DFT results

Crystal  Symmetry  Case  measured  Method  Remark  Result
K2ZnO2  Ibam  -  -  the Bethe-Salpeter equation (on r²SCAN's bands)  -  lowest singlet exciton binding energy from the Bethe–Salpeter equation 0.568 eV; first bright exciton energy above S1 0.000 meV; offset above S1 of the lowest singlet exciton that is not optically dark 0.000 meV; first bright exciton's total oscillator strength 0.50 per nm³; oscillator strength f of the lowest-energy bright exciton, maximized over light polarization 1.5 per nm³; energy of the lowest singlet exciton relative to the lowest triplet 184.4 meV
CuHg2GaS4  I-4  -  -  HSE06  -  calculated minimum direct band gap 0.98 eV; calculated band-gap energy (incl. SOC) 0.97 eV
B33 HfNi  Cmcm  (010) surface, no spin  -  r²SCAN  -  WF 4.0 eV
3R-Nb2CS2  -  -  volume 15.76 Å³/atom (diffraction)  r²SCAN+rVV10  -  average volume per atom 16 Å3/atom
triclinic BiZr15O32  P1  -  -  PBE0  with spin-orbit coupling  formation energy with respect to competing phases 26 meV/atom
NiPdGe  P4/nmm  (111) surface, no spin  -  r²SCAN  -  surface energy per unit area 1.4 J m-2
scheelite ThGeO4  -  -  -  HSE06  -  calculated band gap Eg 6.0 eV
telluronevskite (Bi3TeSe2)  -  -  -  HSE06  -  crystal density 7.64 g/cm^3; formation energy with respect to competing phases 12 meV/atom
Fe7Au  Im-3m  -  -  r²SCAN  -  enthalpy of formation 0.1 eV/atom
TiGeTe6  C2/m  neutral Ge vacancy, Ge-rich  -  r²SCAN+rVV10  -  E_f 1.4 eV
wurtzite ZnSe  P63mc  (10-10) face  ZnSe (F-43m): surface energy 0.6 J/m² ((110) face, fracture energy, fracture experiments)  r²SCAN  -  surface energy per unit area 0.4 J m-2
Ba4O3  R-3m  -  -  r²SCAN  -  enthalpy of formation -2.3 eV/atom
Sc3ZnO  Pm-3m  (211) surface  -  r²SCAN  -  surface energy per unit area 1.6 J m-2
Cr2GaC MAX phase  -  -  -  PBEsol  the magnetic order is undecided  site magnetic moment (max.) 0.26 μ_B; magnetic polarization J 0.00 T; absolute value of the spin polarization at EF 0.00 %; energy advantage of parallel spin alignment over the best alternative arrangement -1 meV per magnetic atom
hexagonal Zr6PtBi2  P-62m  -  -  RPBE  -  hydrogen adsorption energy calculated with the RPBE functional -1.12 eV
tetragonal Sr2TaMoO6  I4/m  -  -  r²SCAN+rVV10  -  enthalpy of formation -3.0 eV/atom
Nb3Ir  Pm-3n  (111) surface  -  r²SCAN  -  WF 3.8 eV
Ga2AlN3  Imm2  -  -  r²SCAN  -  B0 201 GPa
orthorhombic KBaVO4  Pnma  -  volume 17.08 Å³/atom (diffraction)  r²SCAN+rVV10  -  average volume per atom 17 Å3/atom
orthorhombic Cs2Zn3SnP4  Ibam  -  -  r²SCAN+rVV10  -  net magnetic moment μ 0.0 μB/atom
triclinic Cs2PbO2  P-1  -  -  HSE06  -  calculated band gap Eg 2.7 eV
Pr5AgSn3  P63/mcm  (11-22) surface  -  r²SCAN+rVV10  -  WF 3.4 eV
orthorhombic HfTi2N2  Immm  Cl_i defect  -  r²SCAN  -  interstitial chlorine binding energy 0.08 eV; ΔV_rel(Cl_i) 10.4 Å3; change in total magnetic moment of the cell on adding one Cl atom 0.00 μ_B
orthorhombic ScNbB3  Cmcm  (101) face  -  r²SCAN  -  surface energy per unit area 2.9 J m-2